DFT results

When In3AlP4 (Amm2) (+1% uniaxial strain along [010]) is calculated with HSE06@PBE, the theoretical energy band gap is 1.58 eV. Experiment gives In3AlP4 (alloy, P63mc) a band gap of 2.05 eV (nanostructure, 300 K, cathodoluminescence).
When tin (#74) (-3% biaxial strain in the (001) plane) is calculated with PET-OMAD-S (machine-learned potential) (remark: doubtful), the mean atomic volume is 25.7 Å³ per atom. In experiments on unstrained Sn (I41/amd), the volume is 27.06 Å³/atom (298 K, diffraction).
We ran GLLB-SC on Ga₂SeS (#187) (-2.4% biaxial strain in the (0001) plane) and found that its electron band mass is 0.64 m₀.
We ran LDA on a sheet of cobalt(II) bromide (on the lattice of CoCl2) and found that its net magnetization is 0.91 μB/atom.
We ran optB88-vdW on NaCl-type potassium iodide and found that its electron band mass is 0.32 m₀. Measurements on it find an electron mass of 0.398 m_e (NaCl structure, band mass, not polaron mass).
When BaFe2P2I2 (Immm) (spins alternating (001) planes) is calculated with GGA-PBEsol, the net magnetization is 0.00 μB/atom.
When TlNaCl₂ (#166) is calculated with PET-OMAD-S (machine-learned potential) (remark: without LO-TO splitting), the highest phonon wavenumber at q = 0 (without LO–TO splitting) is 166 cm^-1.
We ran RPBE on Ca₂AlTaO₆ (#87) (at 16 GPa) and found that its theoretical energy band gap is 4.34 eV.
When CaCoNiBi₂ (#119) is calculated with MACE-MPA-0 (machine-learned potential) (remark: doubtful: it relaxed to a cell whose proportions differ from the given one's by over 8%), the mean atomic volume is 22.3 Å³ per atom.
When Mg₂CdZnO₄ (#123) (-2% biaxial strain in the (110) plane) is calculated with MACE-MPA-0 (machine-learned potential), the elastic strain energy is 7.569 meV per atom and the ⟨σ∥⟩ (tension positive) is -5.626 GPa.
We ran revTPSS on beta-LaSc3B4O12 (R32) (remark: doubtful: it includes the strain energy of another functional's geometry) and found that its ΔEf is -3.03 eV atom⁻¹.
When Li3Al2As2 (C2/m) is calculated with GGA-PBE, the density of states N(E) averaged over approximately EF ± 0.2 eV is 0.240 states/eV per atom.
When sodium hydride (#225) is calculated with PBE+D4, the mean atomic volume is 13.8 Å³ per atom. In experiments on NaH (Fm-3m), the volume is 14.53 Å³/atom (diffraction).
We ran LDA on GeSi₅ (#156) (+1% uniaxial strain along [0001]) and found that its harmonic mean of the directional hole effective masses is 0.185 m₀.
We ran PET-OMat-S+D3(BJ) (machine-learned potential) on BaCaTi₂O₆ (#38) and found that its mean atomic volume is 12.4 Å³ per atom.
We ran HSE on GaAl₂P₃ (#156) (on the lattice of InAl2P3) and found that its theoretical minimum direct band gap is 2.722 eV.
We ran HSE06@PBE on Hf₃Si₃N₈ (#5) and found that its theoretical energy band gap is 3.06 eV.
We ran vdW-DF-C09 on MnHg₂Pb₂ (#69) and found that its net magnetization is 0.54 μB/atom.
When Zr3Ag (Pm-3m) (-1% biaxial strain in the (001) plane) is calculated with AM05, the lowest zone-center optical phonon frequency (negative if imaginary) is 116.5 cm^-1.
When cubic perovskite barium zirconate (-2.4% uniaxial strain along [111]) is calculated with GGA-PBEsol, the harmonic mean of the directional hole effective masses is 1.186 m₀, the elastic strain energy is 6.237 meV per atom and the σ (uniaxial, tension positive) is -5.515 GPa.
We ran LDA on rock-salt tin carbide and found that its theoretical energy band gap is 0.00 eV.
We ran GGA-PBE on FeCoAgPb (F-43m) and found that its mean atomic volume is 16.7 Å³ per atom.
When Nb₂S₂SeTe (#156) is calculated with LDA, the density of states N(E) averaged over approximately EF ± 0.2 eV is 1.035 states/eV per atom.
We ran GGA-PBEsol on mercuric oxide (#186) and found that its theoretical density is 10.38 g/cm^3, its mean nearest-neighbor separation is 2.227 Å, its a-axis lattice constant is 3.803 Å and its Hg-site bond length averaged over the 4 nearest neighbours is 2.269 Å. As measured, HgO (red, orthorhombic, Pnma) has a density of 11.1 g/cm³ (298 K).
When silver tetrachloroaluminate (#112) is calculated with GGA-PBEsol, the compression modulus is 8 GPa.
We ran SCAN on a sheet of Ga₂Sb₂S₃Te₃ (on the lattice of Sc2Sb2S3Te3) and found that its theoretical energy band gap is 0.37 eV.
We ran SevenNet-0 (machine-learned potential) on rutile magnesium fluoride (#136) (-1.5% uniaxial strain along [100]) and found that its lowest zone-center optical phonon frequency (negative if imaginary) is 98.30 cm^-1.
When sodium lanthanum titanate (#25) (at 2.5 GPa) is calculated with LDA, the mean atomic volume is 11.1 Å³ per atom.
We ran LDA on CeCu₃GaAl (#10) (+2.4% biaxial strain in the (010) plane) (remark: doubtful) and found that its density of states N(E) averaged over approximately EF ± 0.2 eV is 1.120 states/eV per atom.
We ran PW91 on SnSiO4 (Cmmm) and found that its lowest zone-center optical phonon frequency (negative if imaginary) is 143.2 cm^-1.
When bismuth (#129) is calculated with LDA (remark: doubtful), the density of states N(E) averaged over approximately EF ± 0.4 eV is 0.545 states/eV per atom.
When InAl₂As₃ (#156) is calculated with LDA, the harmonic mean of the directional hole effective masses is 0.164 m₀.